Computed values

* AlGaSe<sub>3</sub> (C2/m, no. 12): AM05 (remark: doubtful: the gap is so narrow that the bands may be crossed or inverted) calculated smallest direct gap 0.115 eV
* ReSc<sub>2</sub>O<sub>5</sub> (P4/n, no. 85), same cell size and shape as Y<sub>2</sub>ReO<sub>5</sub>: PBEsol calculated smallest direct gap 0.925 eV
* Cs3TaNb2O9 (cesium tantalum niobium oxide) (No. 99): HSE06@PBE calculated smallest direct gap 4.277 eV
* PbCl<sub>2</sub>, two-dimensional crystal: HSE03 calculated smallest direct gap 4.477 eV
* AlSc<sub>2</sub>BiO<sub>6</sub> (R3, no. 146), same cell size and shape as BiFe<sub>2</sub>AlO<sub>6</sub>: LDA calculated smallest direct gap 2.424 eV
* Cd<sub>5</sub>Se<sub>3</sub>Te<sub>2</sub> (Imm2, no. 44): PBE0@PBE calculated smallest direct gap 1.603 eV [experiment: CdSe0.6Te0.4 (hexagonal, P63mc): band gap = 1.55 eV (film, optical absorption)]
* trigonal GeSb<sub>4</sub>Te<sub>7</sub>: HSE06@PBE (remark: doubtful: the step to a band edge, which was taken from another method's bands, may not hold here) calculated smallest direct gap 0.273 eV
* cubic perovskite NbNaO<sub>3</sub>: PBE0@PBE calculated smallest direct gap 4.954 eV [experiment: NbNaO3 (Pbcm): smallest direct gap = 4.45 eV (295 K, spectroscopic ellipsometry)]
* cubic BaTiO3 (Pm-3m), started as Pmmm: HSE06 calculated smallest direct gap 3.227 eV [experiment: band gap = 3.41 eV (thermal gap from high-temperature equilibrium conductivity (above 600 C), conductivity minimum vs PO2)]
* HfSSe, sheet: LDA (VWN) calculated smallest direct gap 1.484 eV
* ZrGe<sub>3</sub>O<sub>8</sub> (Pmmm, no. 47): PBEsol calculated smallest direct gap 1.096 eV
* WHfLi<sub>2</sub>O<sub>6</sub> (R3, no. 146): PBE calculated smallest direct gap 3.196 eV
* TiLi<sub>4</sub>O<sub>4</sub> (Cmcm, no. 63), -0.5% uniaxial strain parallel to [001]: HSE03 calculated smallest direct gap 6.137 eV
* δ-HAlO<sub>2</sub> (Pnnm, no. 58): HSE06@PBE calculated smallest direct gap 7.981 eV
* ScSbSeTe<sub>2</sub> (P2<sub>1</sub>/m, no. 11), (001)-plane biaxial strain: -4.5%, cell clamped out of plane: TASK calculated smallest direct gap 1.222 eV
* cubic ZrBaO<sub>3</sub> (Pm-3m, no. 221): r2SCAN calculated smallest direct gap 3.946 eV [experiment: smallest direct gap = 4.86 eV (cubic perovskite, UV-visible transmittance)]
* AgLiCl2 (R-3m), -0.5% uniaxial strain along [0001]: PBE+D2 calculated smallest direct gap 3.063 eV
* InSc<sub>5</sub>N<sub>6</sub> (Cmmm, no. 65), [100], [001] shear strain component = +4.5%: LDA (remark: doubtful: the gap is so narrow that the bands may be crossed or inverted) calculated smallest direct gap 0.256 eV
* CuY<sub>2</sub>NaS<sub>4</sub> (Cmcm, no. 63), -0.75% uniaxial strain parallel to [001]: PBE calculated smallest direct gap 1.005 eV
* GaAl3N4 (P-43m), -1.6% biaxial strain in the (001) plane: HSE06@PBE calculated smallest direct gap 4.601 eV [experiment: Al0.75Ga0.25N (alloy, wurtzite, P63mc): band gap = 5.25 eV (film, 300 K, deep-UV photoluminescence)]
* BiScO<sub>2</sub>Te (I4mm, no. 107): r2SCAN calculated smallest direct gap 2.031 eV
* Hf<sub>3</sub>ZrO<sub>8</sub> (Cmmm, no. 65), same cell size and shape as ZrTi<sub>3</sub>O<sub>8</sub>: B3LYP calculated smallest direct gap 6.127 eV
* CdCl<sub>2</sub> (R-3m, no. 166): r2SCAN calculated smallest direct gap 4.246 eV [experiment: band gap = 6.4 eV (single crystal, near-normal-incidence reflectance)]
* MgTe (P6<sub>4</sub>22, no. 181): HSE06@PBE calculated smallest direct gap 2.397 eV [experiment: MgTe (F-43m): band gap = 3.5 eV (quoted in the Experimental column of Table 1)]
* K2Te (Fm-3m), +3.6% shear strain between [001] and [110]: LDA calculated smallest direct gap 1.907 eV
* ZnCd<sub>3</sub>Se<sub>4</sub> (P3m1, no. 156), [11-20] axis strained by +4.5%, remaining dimensions unchanged: HSE06 calculated smallest direct gap 1.568 eV
* Cd<sub>6</sub>Te<sub>5</sub>Se (P31m, no. 157), (0001)-plane biaxial strain: +2.4%, cell clamped out of plane: HSE06@PBE calculated smallest direct gap 1.098 eV
* ZrHfSr<sub>2</sub>O<sub>6</sub> (P2<sub>1</sub>/c, no. 14), (001)-plane biaxial strain: +0.8%: HSE06@PBE calculated smallest direct gap 5.735 eV
* TaVO5 (Pmn21), +1.6% biaxial strain in the (010) plane, other dimensions held: PBE0+D3(BJ) calculated smallest direct gap 4.019 eV
* SnMg<sub>2</sub>O<sub>4</sub> (Pbam, no. 55): PBE+D3(BJ) calculated smallest direct gap 2.753 eV
* PbCsCl<sub>3</sub> (R3m, no. 160), (0001)-plane biaxial strain: +1%, cell clamped out of plane: HSE06@PBE calculated smallest direct gap 2.569 eV
* CaPbTi2O6 (P4mm): r2SCAN calculated smallest direct gap 2.612 eV